Computed values

Al4In2NP5 in No. 8 (+1.5% strain applied along the [100] axis) was studied in r²SCAN, where its energy difference ΔE with respect to the unstrained lattice equals 1.800 meV per atom and its σ_uniaxial (tensile > 0) equals 1.963 GPa.
In the lab, BAs (F-43m) shows a density of 5.22 g/cm³. Within rev-vdW-DF2, BAs in P-6m2 is found to have a ρ of 3.834 g/cc, a mean nearest-neighbour distance of 1.958 angstrom, a length of lattice vector a of 3.392 angstrom and a ⟨d⟩ from the As site to its 3 NNs of 1.958 angstrom.
Within PBE+U, lead nickel tungstate in No. 225 is found to have a net magnetization of 0.00 μ_B/atom.
In the lab, BaTiO3 (P4mm) shows a smallest direct gap of 3.05 eV (298 K, optical absorption). Within HSE06, tetragonal perovskite BTO is found to have a calculated Eg (direct) of 3.743 eV.
OZr3 in No. 182 (-0.5% strain applied along the [11-20] axis) was studied in GGA-PBE, where its density of states within about 0.2 eV of the Fermi energy equals 0.708 states/eV per atom, its energy difference ΔE with respect to the unstrained lattice equals 0.185 meV per atom and its σ_uniaxial (tensile > 0) equals -0.631 GPa.
Ba2CoF10Mg2 in No. 12 was studied in PBE+U, where its net magnetization equals 0.00 μ_B/atom.
Within GGA-PBEsol, CoCu in No. 65 is found to have a length of lattice vector a of 2.606 angstrom, a length of lattice vector b of 4.052 angstrom, a unit cell dimension c of 4.187 angstrom, a ρ of 9.199 g/cc and a mean nearest-neighbour distance of 2.409 angstrom.
Within GGA-PBEsol, ordered Ge0.75Si0.25 in No. 156 (strained +6.75% in shear between [0001] and [11-20]) is found to have a mean nearest-neighbour distance of 2.413 angstrom, a shortest bond length from Si to its first coordination sphere of 2.403 angstrom and a longest center-to-vertex distance in the Si coordination polyhedron of 2.437 angstrom.
In the lab, SrSe (Fm-3m) shows a zone-centre TO phonon of 141 cm⁻¹. Within GGA-PBE, rock-salt strontium selenide (remark: without LO-TO splitting) is found to have a highest-frequency Γ mode without LO–TO splitting of 128 1/cm.
Experimentally, SnO2 (P42/mnm) has a bulk modulus of 205 GPa. Within GGA-PBEsol, rutile stannic oxide is found to have a bulk modulus of 191 GPa.
Within PET-OMAD-S+D3(BJ) (machine-learned potential), HfPtS4 in P2/m is found to have a lowest q = 0 optical phonon frequency ν_opt (minus sign if imaginary) of -71.83 1/cm.
InN5Sc2Y2 in No. 160 was studied in GGA-PBEsol, where its electron effective mass equals 0.34 m_0.
HfSTe in P-3m1 was studied in rev-vdW-DF2, where its density of states within about 0.2 eV of the Fermi energy equals 0.358 states/eV per atom.
As measured, unstrained AlHO2 (boehmite, orthorhombic, Cmc21) has a highest zone-centre phonon of 3290 cm⁻¹ (powder, 300 K, FTIR). AlHO2 in No. 36 (-0.8% equibiaxial strain in (010)) was studied in PBE+D3(BJ) (remark: without LO-TO splitting), where its highest-frequency Γ mode without LO–TO splitting equals 3078 1/cm.
O2SZn3 in No. 44 (external pressure of 12 GPa) was studied in HSE06@PBE, where its calculated Eg (direct) equals 1.969 eV.
Within HSE06@PBE, B1 magnesium sulphide (+2.25% equibiaxial strain in (111)) is found to have a calculated Eg (direct) of 4.464 eV.